HSE run on cubic Ba₄Ga₆O₁₂S (I-43m) finished: strong-absorption onset (α = 10 μm⁻¹) = 5.086 eV, R at 589 nm = 7.444 %, index of refraction at 589 nm = 1.750, optical extinction coefficient at a wavelength of 589 nm = 0.000, index of refraction at 193 nm = 1.787, optical extinction coefficient at a wavelength of 193 nm = 0.458
HSE run on triclinic In₃Ga₃NP₄As (P1), +1.5% biaxial strain parallel to (010) finished: cell volume per atom = 22 A^3/atom
r²SCAN run on tetragonal Fe-Ni-Cu compound FeNi₉Cu₂ (P4/mmm), -2.4% [001] uniaxial strain finished: average lateral strain = 0.973 %
GGA-PBEsol run on PdIn8 (I4/mmm) finished: ρ = 7.962 g/cm3, avg. NN distance r_NN = 3.014 Å, unit cell dimension a = 11.36 Å, unit-cell edge length c = 3.311 Å, mean distance d_avg of the 12 nearest atoms from the Pd site = 3.115 Å
r²SCAN run on cubic GeHfO₃ (Pm-3m), pressure: 3 GPa finished: cell volume per atom = 13 A^3/atom
r²SCAN run on orthorhombic Au-In compound AuIn₂ (Pnma), -2% biaxial strain parallel to (001) finished: longest Au–X distance (X = first-shell neighbor) = 3.231 Å, out-of-plane strain normal to (001) = 3.077 %
vdW-DF2 run on Cd2GaBiO6 (R3) finished: C44 = 41.44 GPa, ν (Hill average) = 0.312, longitudinal sound speed in the polycrystalline material = 4.856 km/s, polycrystalline shear wave velocity = 2.536 km/s, elastic Debye temperature θ_D = 353.2 K
GGA-PBEsol run on tetragonal manganese palladium silicide MnPd₅Si (P4/mmm), (001)-plane biaxial strain: +3.6%, cell clamped out of plane finished: strain energy = 41.93 meV per atom, average in-plane stress (tensile positive) = 11.62 GPa
HSE12s run on zinc-blende cadmium selenide, +2.4% biaxial strain parallel to (110) finished: electron effective mass m* = 0.12 mₑ [experiment: CdSe (F-43m): electron mass 0.119 m_e (film, doped, 10.5 nm, 4.2 K, cyclotron resonance)]
r²SCAN run on Ag3BiSe4 (Pc) finished: unit cell dimension a = 7.463 Å, b = 8.735 Å, unit-cell edge length c = 7.381 Å, ρ = 6.258 g/cm3, avg. NN distance r_NN = 2.590 Å, β angle of the conventional unit cell = 110.6 °
r²SCAN run on trigonal Pd₇Ge₂Si₂ (P3m1) finished: formation enthalpy = -0.4 eV atom⁻¹
N12 run on FeB-type titanium monosilicide, +1.2% shear deformation between [001] and [100] finished: DOS within ~0.2 eV of E_F = 0.326 states/eV per atom, strain energy = 0.681 meV per atom, stress in shear = 1.298 GPa
PET-OMat-S (machine-learned potential) run on trigonal Ta₂NbSiC₄ (P3m1) finished: frequency of the lowest Γ-point optical mode (negative values denote imaginary frequencies) = 51.94 cm-1
r²SCAN run on tetragonal magnesium titanate (I4/m) finished: reciprocal of the direction-averaged inverse hole effective mass = 3.486 mₑ
r²SCAN+D3(BJ) run on C2H12Ga2N2 (P21/c), at 8 GPa finished: reciprocal of the direction-averaged inverse hole effective mass = 1.460 mₑ
BEEF-vdW run on GaBiSe2 (P-1), on the lattice of GaBiS2 finished: calculated electronic band gap = 0.0 eV
GGA-PBEsol run on RbTlSc2S4 (P-6m2) finished: calculated smallest direct gap = 1.989 eV
r²SCAN run on Re2Co3Zn (P-3m1) finished: cell volume per atom = 13 A^3/atom
vdW-DF2 run on ScO2 (Fm-3m) finished: cell volume per atom = 12 A^3/atom
r²SCAN run on cubic V-Mn-Fe-Ga compound VMnFeGa (F-43m), +1.2% [111] uniaxial strain (remark: doubtful) finished: DOS within ~0.2 eV of E_F = 0.729 states/eV per atom, Fermi velocity averaged over the Fermi surface = 2.362 10⁵ m/s, spin polarisation near the Fermi level = -25.48 %, largest atomic spin magnetic moment = 3.529 μB, orbital moment of the most magnetic element = 0.015 μB, strain energy = 1.366 meV per atom
GGA-PBEsol run on trigonal Co-Ni-In compound CoNiIn₂ (P3m1) finished: formation enthalpy = 0.4 eV atom⁻¹
r²SCAN run on trigonal cesium hexachlorocerate(IV) (P-3m1) finished: bulk modulus B = 15 GPa
HSE run on PbZnS2O8 (P-3) finished: calculated smallest direct gap = 6.405 eV, reciprocal of the direction-averaged inverse hole effective mass = 2.086 mₑ
r²SCAN+rVV10 run on monoclinic niobium manganese sulfide NbMn₂S₆ (C2/m) finished: DOS within ~0.2 eV of E_F = 0.327 states/eV per atom, spin polarisation near the Fermi level = -61.03 %, VRH shear modulus G = 27.71 GPa, Young's modulus (Voigt–Reuss–Hill average) = 67.63 GPa, largest atomic spin magnetic moment = 2.876 μB, ν (Hill average) = 0.220